Task: estimate the r2SCAN result for In4PAsSb2 in Pmm2 ((001) plane strained biaxially by +1%, remaining dimensions unchanged) (remark: without LO-TO splitting).
Answer: highest phonon wavenumber at q = 0 (without LO–TO splitting) 276 1/cm

Task: estimate the PBEsol result for Ga2Ag2STe3 in C2 (external pressure of 1.5 GPa) (remark: without LO-TO splitting).
Answer: highest phonon wavenumber at q = 0 (without LO–TO splitting) 323 1/cm

Task: estimate the Stillinger-Weber (force field) result for ordered Cd0.75Hg0.25Te in R3m (external pressure of 1 GPa) (remark: without LO-TO splitting).
Answer: highest phonon wavenumber at q = 0 (without LO–TO splitting) 206 1/cm

Q: What does HSE06 give for MgLuAlO4 in Imma (remark: without LO-TO splitting)?
A: The highest phonon wavenumber at q = 0 (without LO–TO splitting) is 679 1/cm.

Q: What does HSE06 give for HgBe3S3Se in P3m1 (remark: without LO-TO splitting)?
A: The highest phonon wavenumber at q = 0 (without LO–TO splitting) is 645 1/cm.

Task: estimate the r2SCAN result for Ti2Se in P63/mmc (lattice fixed to that of Ti2S) (remark: without LO-TO splitting).
Answer: highest phonon wavenumber at q = 0 (without LO–TO splitting) 383 1/cm

Q: What does MACE-MPA-0 (machine-learned potential) give for Cu2CaBaAsP in C2/m (remark: without LO-TO splitting)?
A: The highest phonon wavenumber at q = 0 (without LO–TO splitting) is 267 1/cm.

Q: What does r2SCAN give for L12 FeNi3 in Pm-3m (+1.2% (001) biaxial strain) (remark: without LO-TO splitting)?
A: The highest phonon wavenumber at q = 0 (without LO–TO splitting) is 290 1/cm.

Q: What does r2SCAN give for HgAcO6I in P312 (+3% (10-10) biaxial strain) (remark: without LO-TO splitting)?
A: The highest phonon wavenumber at q = 0 (without LO–TO splitting) is 694 1/cm.

Q: What does SevenNet-0 (machine-learned potential) give for ZnK2O2 in I4/mmm (remark: without LO-TO splitting)?
A: The highest phonon wavenumber at q = 0 (without LO–TO splitting) is 711 1/cm.

Task: estimate the vdW-DF2 result for CdI2-type nickel dioxide (-1.6% [1-100] uniaxial strain) (remark: doubtful: it relaxed to a cell whose proportions differ from the given one's by over 8%; without LO-TO splitting).
Answer: highest phonon wavenumber at q = 0 (without LO–TO splitting) 601 1/cm

Task: estimate the PET-OMat-S (machine-learned potential) result for ordered LaSn0.25Ge0.75 in Cm (-2% (010) biaxial strain) (remark: without LO-TO splitting).
Answer: highest phonon wavenumber at q = 0 (without LO–TO splitting) 165 1/cm

Task: estimate the MACE-MPA-0 (machine-learned potential) result for In2Cu3Ni in P-3m1 ((10-10) plane strained biaxially by +2.4%, remaining dimensions unchanged) (remark: without LO-TO splitting).
Answer: highest phonon wavenumber at q = 0 (without LO–TO splitting) 169 1/cm

Task: estimate the PBEsol result for Ga4AlAs2Bi3 in Imm2 (remark: without LO-TO splitting).
Answer: highest phonon wavenumber at q = 0 (without LO–TO splitting) 321 1/cm

Task: estimate the PBEsol result for AgCsSeF6 in P312 (lattice fixed to that of CsKSeF6) (remark: without LO-TO splitting).
Answer: highest phonon wavenumber at q = 0 (without LO–TO splitting) 495 1/cm

Q: What does HSE06 give for HgO2 in Pa-3 (remark: without LO-TO splitting)?
A: The highest phonon wavenumber at q = 0 (without LO–TO splitting) is 922 1/cm.

Q: What does HSE06+D3(BJ) give for Ca2PbBr6 in C2/m (+2.4% biaxial strain in the (001) plane, other dimensions held) (remark: without LO-TO splitting)?
A: The highest phonon wavenumber at q = 0 (without LO–TO splitting) is 225 1/cm.

Q: What does BEEF-vdW give for Ir2NbCd in P4/mmm (remark: without LO-TO splitting)?
A: The highest phonon wavenumber at q = 0 (without LO–TO splitting) is 216 1/cm.

Task: estimate the vdW-DF-cx result for L12 Ni3Sn in Pm-3m (+3% biaxial strain in the (001) plane) (remark: without LO-TO splitting).
Answer: highest phonon wavenumber at q = 0 (without LO–TO splitting) 255 1/cm

Task: estimate the r²SCAN+rVV10 result for AlBN2 in Pm (uniaxial strain ∥ [100]: +2%, transverse dimensions constant) (remark: without LO-TO splitting).
Answer: highest phonon wavenumber at q = 0 (without LO–TO splitting) 1412 1/cm

Q: What does SevenNet-0 (machine-learned potential) give for Mn2YO6 in P-31m (remark: without LO-TO splitting)?
A: The highest phonon wavenumber at q = 0 (without LO–TO splitting) is 660 1/cm.

Q: What does HSE06 give for ZnCo2Y in R3m (remark: doubtful; without LO-TO splitting)?
A: The highest phonon wavenumber at q = 0 (without LO–TO splitting) is 262 1/cm.

Q: What does PBEsol give for ZnPb5Se6 in C2/m (remark: without LO-TO splitting)?
A: The highest phonon wavenumber at q = 0 (without LO–TO splitting) is 156 1/cm.

Q: What does r2SCAN give for Sc4GaInN6 in Cm (remark: without LO-TO splitting)?
A: The highest phonon wavenumber at q = 0 (without LO–TO splitting) is 684 1/cm.

Task: estimate the PBEsol result for ZnAu3Y4 in P4/mmm (remark: without LO-TO splitting).
Answer: highest phonon wavenumber at q = 0 (without LO–TO splitting) 178 1/cm

Task: estimate the rVV10 result for CdI2-type silicon disulfide (-1.5% (0001) biaxial strain) (remark: without LO-TO splitting).
Answer: highest phonon wavenumber at q = 0 (without LO–TO splitting) 559 1/cm
Measurements on unstrained SiS2 (bulk chain structure of edge-sharing tetrahedra, Ibam) find a highest zone-centre phonon of 630 cm⁻¹ (Raman).

Q: What does HSE06 give for C40 chromium disilicide (-1% (0001) biaxial strain) (remark: without LO-TO splitting)?
A: The highest phonon wavenumber at q = 0 (without LO–TO splitting) is 518 1/cm.
When unstrained CrSi2 (P6422) is measured, the highest zone-centre phonon is 456 cm⁻¹ (single crystal, 295 K, circularly polarised Raman).

Q: What does Stillinger-Weber (force field) give for Hg3CdS3Se in R3m (remark: without LO-TO splitting)?
A: The highest phonon wavenumber at q = 0 (without LO–TO splitting) is 364 1/cm.

Q: What does r2SCAN give for KFrBr2 in R-3m (lattice fixed to that of FrKCl2) (remark: without LO-TO splitting)?
A: The highest phonon wavenumber at q = 0 (without LO–TO splitting) is 144 1/cm.

Q: What does HSE06 give for ZnCdGeO4 in Pmc21 (remark: doubtful: it relaxed to a cell whose proportions differ from the given one's by over 8%; without LO-TO splitting)?
A: The highest phonon wavenumber at q = 0 (without LO–TO splitting) is 762 1/cm.

Task: estimate the PET-OMat-S (machine-learned potential) result for ScPtCd in I4mm (remark: without LO-TO splitting).
Answer: highest phonon wavenumber at q = 0 (without LO–TO splitting) 242 1/cm

Task: estimate the r2SCAN result for RuTi2Ta2 in I4/mmm (remark: without LO-TO splitting).
Answer: highest phonon wavenumber at q = 0 (without LO–TO splitting) 273 1/cm